Simulation summary

Pb2TeO5 [C2/c] | r2SCAN | V/N 14.8 Å³/atom; vs observed: volume 14.66 Å³/atom (diffraction)
Ti5CN4 [R-3m] | r2SCAN | V/N 9.6 Å³/atom
orthorhombic FeAlO3 | r²SCAN+U | V/N 9.9 Å³/atom; vs observed: volume 9.85 Å³/atom (298 K, diffraction)
Ge4 S3 Se1 [Pm, monoclinic] | r²SCAN+rVV10 | V/N 23.2 Å³/atom
Ba3 Ca1 Ir2 O9 [P-3m1, trigonal] | r2SCAN | V/N 14.0 Å³/atom
Gd3 In1 O6 [Cmc21, orthorhombic] | r2SCAN | V/N 14.4 Å³/atom
Cr5 O14 Sr5 [R-3m, rhombohedral] | r²SCAN+U | V/N 12.6 Å³/atom
TiP2 (titanium diphosphide) [Pnma, orthorhombic] | r2SCAN | V/N 14.2 Å³/atom
C3 O1 Ti4 [Cmmm, orthorhombic] | r2SCAN | V/N 10.0 Å³/atom
Fe8 Mn3 O16 Zn1 [R3m, rhombohedral] | r²SCAN+U | V/N 11.0 Å³/atom
cubic tin dioxide [Pa-3, cubic] | r2SCAN | V/N 11.1 Å³/atom; vs observed: SnO2 (P42/mnm): volume 11.92 Å³/atom (diffraction)
zirconium tin carbide MAX phase | r2SCAN | V/N 18.1 Å³/atom